Computed values

PBEsol gives HfRe2 (P63/mmc, hexagonal) (biaxial ε∥ = -0.75%, (0001) plane) a DOS within ~0.4 eV of EF of 0.841 states/eV per atom, a strain-induced change in total energy of 2.569 meV per atom and an average in-plane stress (tensile positive) of -3.353 GPa.
PBEsol predicts that HfNb3O8 (Immm) (+3.6% biaxial strain in the (010) plane, other dimensions held) has a DOS within ~0.4 eV of EF of 0.514 states/eV per atom.
r²SCAN predicts that CuCdZn4O6 (Cm) has a DOS within ~0.4 eV of EF of 0.171 states/eV per atom, a spin polarization near EF of -91.83 % and a highest spin moment of any atom of 0.632 μB.
PBE predicts that GeSi2Sb4 (P21/m) has a DOS within ~0.4 eV of EF of 0.344 states/eV per atom.
LDA gives C2Ge2HfSi3 (P3m1, trigonal) a DOS within ~0.4 eV of EF of 0.271 states/eV per atom.
TPSS predicts that NbTi (I41/amd, tetragonal) has a DOS within ~0.4 eV of EF of 1.586 states/eV per atom.
r²SCAN gives IrO8Ru3 (Cmmm, orthorhombic) (biaxial ε∥ = +1%, (010) plane) a DOS within ~0.4 eV of EF of 0.495 states/eV per atom, a strain-induced change in total energy of 4.190 meV per atom and an average in-plane stress (tensile positive) of 6.678 GPa.
PBE predicts that C7GeSi8 (Pm, monoclinic) has a DOS within ~0.4 eV of EF of 0.088 states/eV per atom.
PBE predicts that O8RuTiW2 (P2/m, monoclinic) has a DOS within ~0.4 eV of EF of 0.450 states/eV per atom.
revTPSS gives Pb6C5Ge (Cm) a DOS within ~0.4 eV of EF of 0.143 states/eV per atom.
PBEsol gives Co (Fm-3m) (spins alternating (111) planes) a DOS within ~0.4 eV of EF of 2.164 states/eV per atom, a highest spin moment of any atom of 0.000 μB and a ΔE vs. the FM-initialized calculation of 128.9 meV per Co atom. Measurements on Co (cubic close-packed (fcc), nanocrystalline, Fm-3m) find an ordered moment of 1.8 μB (film, 21.6 nm, for Co, 300 K, SQUID magnetometry).
PBE gives PtSiTi (Pnma, orthorhombic) (using the TiCoSi cell parameters) a DOS within ~0.4 eV of EF of 0.359 states/eV per atom.
PBE+D3(BJ) predicts that Nb2WMoS8 (Cm) (remark: doubtful) has a DOS within ~0.4 eV of EF of 0.430 states/eV per atom.
r²SCAN gives TaWS4 (Cm) (+3.6% uniaxial strain along [100], other dimensions held) (remark: doubtful: the average over energy may be far from the value at the Fermi level itself, and can even change the other way) a DOS within ~0.4 eV of EF of 0.282 states/eV per atom.
PBEsol gives CoMnNi (I4mm, tetragonal) a DOS within ~0.4 eV of EF of 1.225 states/eV per atom and a highest spin moment of any atom of 2.135 μB.
TPSS predicts that Al8Cu2PtRu (C222, orthorhombic) (biaxial ε∥ = -2.25%, (001) plane) has a DOS within ~0.4 eV of EF of 0.404 states/eV per atom.
PBE predicts that Au2CuSn3 (P-3m1, trigonal) ([1-100] axis strained uniaxially by -1%) has a DOS within ~0.4 eV of EF of 0.338 states/eV per atom.
PBE gives Fe9PdPt2 (P4/mmm, tetragonal) ((100) biaxial strain, ε∥ = +4.5%, ε⊥ = 0) a DOS within ~0.4 eV of EF of 1.117 states/eV per atom, a spin polarization near EF of -67.45 %, a highest spin moment of any atom of 2.922 μB, a strain-induced change in total energy of 50.14 meV per atom and an average in-plane stress (tensile positive) of 12.12 GPa.
GFN1-xTB (tight binding) predicts that C5GeSi6 (P3m1, trigonal) has a DOS within ~0.4 eV of EF of 0.186 states/eV per atom.
PBE+D3(BJ) predicts that Hf2SSeTe2 (Cm, monoclinic) (biaxial ε∥ = -3%, (100) plane) has a DOS within ~0.4 eV of EF of 0.261 states/eV per atom, a strain-induced change in total energy of 16.16 meV per atom and an average in-plane stress (tensile positive) of -3.329 GPa.
PBEsol predicts that CdMgSe10Sn8 (P3m1, trigonal) (using the MgCdZn8Se10 cell parameters) has a DOS within ~0.4 eV of EF of 0.367 states/eV per atom.
PBEsol gives Zr2CN (Pm) a DOS within ~0.4 eV of EF of 0.353 states/eV per atom.
r²SCAN predicts that ordered Hf2.5Zr2.5Pt3 (Amm2, orthorhombic) ((001) biaxial strain, ε∥ = +1.5%, ε⊥ = 0) has a DOS within ~0.4 eV of EF of 0.851 states/eV per atom, a strain-induced change in total energy of 9.815 meV per atom and an average in-plane stress (tensile positive) of 5.211 GPa.
LDA predicts that NbS8W3 (Pmm2, orthorhombic) (using the NbW3Se8 cell parameters) has a DOS within ~0.4 eV of EF of 0.264 states/eV per atom.